Simulation summary

crystal & symmetry & functional & result & measured \\
\hline
tetragonal LaCuZn4Si2 & P4/mmm & r2SCAN & V/N 17.2 Å3/atom & - \\
orthorhombic HfTiN2Br2 & Pmmn & r²SCAN+D3 & V/N 19.6 Å3/atom & - \\
monoclinic K4V7SbO20 & Pm & r²SCAN+U & V/N 14.7 Å3/atom & - \\
K2NiF4-type Rb2CdCl4 & - & HSE06 & calculated VBM–CBM gap 4.56 eV & - \\
rhombohedral BiI3 & R-3 & HSE06 & calculated direct band gap 3.13 eV & smallest direct gap 1.96 eV (single crystal, spectroscopic ellipsometry) \\
rhombohedral LiAsO3 & R3c & r²SCAN+U & V/N 8.5 Å3/atom & LiAsO3 (R-3): volume 9.48 Å³/atom (diffraction) \\
trigonal TaMoC & P31m & r2SCAN & shear modulus 155 GPa; Young's modulus E 397 GPa & - \\
NaAg3In2 & P6mm & r2SCAN & magnetic moment 0.00 μB per atom & - \\